Computed values

Within HSE06@PBE, SiPBr (Ima2) (+2% uniaxial strain along [001]) is found to have a computed energy gap of 1.64 eV.
Within GGA-PBEsol, YGaAl2O6 (R3) is found to have a formation energy from the elements of -2.90 eV/atom.
PdNiSi4 (R-3m, #166) was studied in GGA-PBE, where its average volume per atom equals 14.9 Å3/atom.
Experiment gives unstrained MgTi2O5 (Cmcm) a volume of 11.37 Å³/atom (diffraction). pseudobrookite MgTi2O5 (+3% biaxial strain in the (001) plane) was studied in GGA-PBE, where its average volume per atom equals 12.1 Å3/atom.